DFT results

compound; symmetry; method; result; expt.
tetragonal AlInSb2; P-4m2, #115; r2SCAN and r2SCAN+rVV10; "optical permittivity ε_opt 12.0; ε0 − ε∞ 1.70; refractive index 3.46; Δn 0.005; electronic zero-frequency reflectivity R(0) 0.304; optical polarizability 23.8 Å³ per formula unit"; -
orthorhombic Rb2P2S6; Immm, #71; r2SCAN and r2SCAN+rVV10; "optical permittivity ε_opt 3.85; ε0 − ε∞ 2.06; refractive index 1.96; Δn 0.225; electronic zero-frequency reflectivity R(0) 0.106; optical polarizability 31.0 Å³ per formula unit"; -
cubic Sc5CuTe8; F-43m, #216; HSE; "optical permittivity ε_opt 8.64; refractive index 2.94; Δn 0.000; electronic zero-frequency reflectivity R(0) 0.242; optical polarizability 72.6 Å³ per formula unit"; -
matlockite-type barium bromide fluoride; P4/nmm, #129; HSE; "optical permittivity ε_opt 3.05; refractive index 1.75; Δn 0.022; electronic zero-frequency reflectivity R(0) 0.074; optical polarizability 7.25 Å³ per formula unit"; refractive index 1.738 (powder, at 589 nm, in the basal plane, grain immersion in white light)
rhombohedral BiFeO3 (bismuth iron oxide); R3m, #160; HSE; "optical permittivity ε_opt 5.76; refractive index 2.40; Δn 0.106; electronic zero-frequency reflectivity R(0) 0.170; optical polarizability 9.52 Å³ per formula unit"; "BiFeO3 (R3c): refractive index 3.22 (at 600 nm, 298 K, polycrystalline film, graded-index model, spectroscopic ellipsometry); BiFeO3 (R3c): size of the birefringence 0.34 (at 550 nm, optically negative, 297 K, retardation measured on an oblique cut)"
orthorhombic RbIO2F2 (rubidium difluoroiodate); Pca2_1, #29; HSE; "optical permittivity ε_opt 2.48; refractive index 1.57; Δn 0.041; electronic zero-frequency reflectivity R(0) 0.050; optical polarizability 8.96 Å³ per formula unit"; -
ilmenite-type CuVO3; R-3; HSE; "optical permittivity ε_opt 11.6; refractive index 3.40; Δn 0.530; electronic zero-frequency reflectivity R(0) 0.298; optical polarizability 9.17 Å³ per formula unit"; -
monoclinic Ag5LaBa2S6; C2/m, #12; r²SCAN; "optical permittivity ε_opt 6.40; ε0 − ε∞ 7.71; refractive index 2.53; Δn 0.069; electronic zero-frequency reflectivity R(0) 0.188; optical polarizability 51.5 Å³ per formula unit"; -